DFT results

Q: What does GGA-PBEsol give for Mo7W5 (No. 10) (+2% biaxial strain in the (001) plane)?
A: The cell volume per atom is 16 Å³ per atom.

Q: What does PET-OMAD-S+D3(BJ) (machine-learned potential) give for arsenic(III) selenide (No. 12) (+1% uniaxial strain along [010])?
A: The cell volume per atom is 21 Å³ per atom.
When unstrained As2Se3 (C2/m) is measured, the volume is 23.13 Å³/atom (diffraction).

Q: What does EAM (force field) give for Ag3Co4 (No. 166)?
A: The cell volume per atom is 14 Å³ per atom.

Task: estimate the PET-MAD-S 1.6 (machine-learned potential) result for PPbZr2 (No. 194).
Answer: cell volume per atom 22 Å³ per atom

Q: What does PET-OMat-S (machine-learned potential) give for CrMo2N4Ru (No. 164) (P-3m1 order with 18% unlike pairs)?
A: The cell volume per atom is 10 Å³ per atom.

Q: What does HSE06+D3 give for tin(IV) selenide (No. 166) (+3% uniaxial strain along [11-20])?
A: The cell volume per atom is 28 Å³ per atom.
When unstrained SnSe2 (P-3m1) is measured, the volume is 25.73 Å³/atom (diffraction).

Task: estimate the PBE+U result for GdLi2Zn9 (No. 12).
Answer: cell volume per atom 16 Å³ per atom

Task: estimate the r²SCAN result for Na2InBiI6 (R3).
Answer: cell volume per atom 42 Å³ per atom

Q: What does HSE give for B7As3Sb4 (R3) (-2.4% biaxial strain in the (0001) plane)?
A: The cell volume per atom is 15 Å³ per atom.

Task: estimate the HSE result for Ta2CoCu (I4/mmm).
Answer: cell volume per atom 14 Å³ per atom

Task: estimate the MACE-MPA-0+D3(BJ) (machine-learned potential) result for AsFO (No. 9) (at 8 GPa).
Answer: cell volume per atom 13 Å³ per atom

Task: estimate the SevenNet-0 (machine-learned potential) result for MgPb3Sn2S6 (P3m1) (-1% biaxial strain in the (0001) plane).
Answer: cell volume per atom 25 Å³ per atom

Task: estimate the r²SCAN result for Au2GaInTe4 (No. 121).
Answer: cell volume per atom 32 Å³ per atom

Q: What does HSE give for Al3Ni3Ru2Si2 (No. 38) (+2% biaxial strain in the (001) plane)?
A: The cell volume per atom is 12 Å³ per atom.

Task: estimate the SevenNet-l3i5 (machine-learned potential) result for GeTiO3 (P4mm) (at 12 GPa).
Answer: cell volume per atom 11 Å³ per atom

Task: estimate the MACE-MPA-0 (machine-learned potential) result for Ba2In5Al3 (P-4m2) (+0.75% biaxial strain in the (001) plane).
Answer: cell volume per atom 28 Å³ per atom